Crystal	Symmetry	System	measured	Theory	Remark	Calculated band gap [eV]
In3Pt7	No. 12	-1.6% uniaxial strain along [010]	-	r2SCAN	-	0.00
ScBaSiF	No. 129	-	-	HSE06	-	1.38
Pt2Mo3	No. 194	-	-	HSE06	-	0.00
Pt4Co3Fe8Mn	No. 99	-	-	HSE06	-	0.00
PZO	No. 148	-	-	HSE06	doubtful: it relaxed to a cell whose proportions differ from the given one's by over 8%	4.03
TiSSe	I212121	-1% uniaxial strain along [010]	-	WC	-	0.90
sulfur	No. 63	at 3 GPa	S (Fddd) at ambient pressure: band gap 2.6 eV (300 K)	r2SCAN+D3(BJ)	-	0.98
CoPtSn8	C222	-	-	r2SCAN	-	0.00
Cu5Hg	No. 123	-	-	PBEsol+D3(BJ)	-	0.00
Hf2Ti2PdCu	Cmmm	-3.6% biaxial strain in the (001) plane, other dimensions held	-	r2SCAN	-	0.00
SnHf2S4Se2	No. 156	at 1 GPa	-	r2SCAN+D3(BJ)	-	0.87
Sr2Pb4O4BrCl3	P1	-3% biaxial strain in the (001) plane, other dimensions held	-	r2SCANh	-	3.19
skippenite (Bi2Se2Te)	-	+1.5% biaxial strain in the (11-20) plane	unstrained Bi2Se2Te (alloy, R-3m): band gap 0.25 eV (ARPES at 10-80 K)	rev-vdW-DF2	-	0.54
Pb3SeTe2	No. 71	-	-	r2SCAN	-	0.85
HgNa	No. 51	at 4 GPa, started as Cmcm	-	LAK	-	0.00
zinc selenide	No. 166	-	ZnSe (F-43m): band gap 2.82 eV	HSE06+D3	-	2.71
Hg5SSeTe3	No. 160	-0.8% biaxial strain in the (0001) plane	-	PBEsol+D3	-	0.00
ordered Fe3Al0.75Ga0.25	No. 44	no spin	-	PBEsol	-	0.00
FeRbF6	No. 166	on the lattice of RbRuF6	-	HSE06	-	3.66
In2AuPd	No. 164	-	-	HSE06	-	0.00
GeSb4S7	P-3m1	-	-	r2SCANh	-	0.93
Zr3Ti2S7Se3	P3m1	-	-	HSE06+D3(BJ)	-	0.35
Pb9Sb8S21	C2/c	+3.38% shear strain between [100] and [010]	unstrained Pb9Sb8S21 (semseyite, C2/c): band gap 1.5 eV	LDA	-	1.39
K3NaAg2SbBi	No. 6	Pm order with 52% unlike pairs	-	HSE06	doubtful: a label or description may not fit the structure that was computed	1.30